According to r2SCAN+SOC, Ag2LaMg2 in No. 139 has a cell volume per atom of 23.9 Å3/atom. According to DFT (r2SCAN), InTl3K2I6 in No. 5 has a cell volume per atom of 44.0 Å3/atom. At the DFT (r2SCAN) level, Mg4CsPAs2 in No. 123 (pressure: 4.5 GPa) shows a cell volume per atom of 23.5 Å3/atom. According to rVV10, MnTe2 in P-3m1 has a cell volume per atom of 26.8 Å3/atom. Experimentally, MnTe2 (Pa-3) has a volume of 27.89 Å³/atom (diffraction). At the GFN1-xTB (tight binding) level, AgNb8 in No. 139 ((001) in-plane biaxial strain of +1%) shows a cell volume per atom of 18.2 Å3/atom. According to DFT (PBEsol), Al6P5As in No. 21 (pressure: 3 GPa) has a cell volume per atom of 20.2 Å3/atom. According to DFT (r2SCAN), ScHfTi2P2 in I4mm has a cell volume per atom of 16.3 Å3/atom. At the HISS+SOC level, Sn2Pb2S3Se in Pmmm shows a cell volume per atom of 26.0 Å3/atom. According to MS0, Ba2SeTe in No. 160 has a cell volume per atom of 40.4 Å3/atom. According to hybrid DFT (HSE06), ZnLi2SiS4 in No. 121 has a cell volume per atom of 19.1 Å3/atom. At the PET-OMat-S (machine-learned potential) level, BeZn2HgTe4 in P-42m shows a cell volume per atom of 29.4 Å3/atom. According to DFT (r2SCAN), ZnCa3RbPAs2 in No. 25 has a cell volume per atom of 31.0 Å3/atom. According to SevenNet-0 (machine-learned potential), In2Se in No. 164 has a cell volume per atom of 28.2 Å3/atom. At the DFT (PBEsol) level, RuAsP in No. 31 ((001) in-plane biaxial strain of +2%) shows a cell volume per atom of 15.9 Å3/atom. At the PET-OMAD-S (machine-learned potential) level, CdMgSeS in No. 109 shows a cell volume per atom of 20.0 Å3/atom. According to PET-OMat-S (machine-learned potential), Y2SiSe in No. 123 has a cell volume per atom of 24.4 Å3/atom. At the hybrid DFT (HSE06) level, HgMgTeSe in No. 25 shows a cell volume per atom of 31.1 Å3/atom. At the SCAN+rVV10 level, Ra3Sr3S2O4 in P-1 shows a cell volume per atom of 23.9 Å3/atom. According to DFT-LDA, Sr3Na3AsSb2 in No. 189 (pressure: 6 GPa) has a cell volume per atom of 25.1 Å3/atom. According to DFT-LDA, SrInSiH in P3m1 has a cell volume per atom of 20.1 Å3/atom. At the HSE12 level, AuCuAg2Sb2 in No. 115 shows a cell volume per atom of 20.2 Å3/atom. According to DFT (r2SCAN), Zn4Cd2Se4STe in No. 1 has a cell volume per atom of 25.0 Å3/atom. At the SevenNet-l3i5 (machine-learned potential) level, CrCaOS in No. 36 (remark: doubtful: it relaxed to a cell whose proportions differ from the given one's by over 8%) shows a cell volume per atom of 19.2 Å3/atom. According to PET-MAD-S 1.6+D3(BJ) (machine-learned potential), TeAsBr in No. 156 has a cell volume per atom of 28.9 Å3/atom.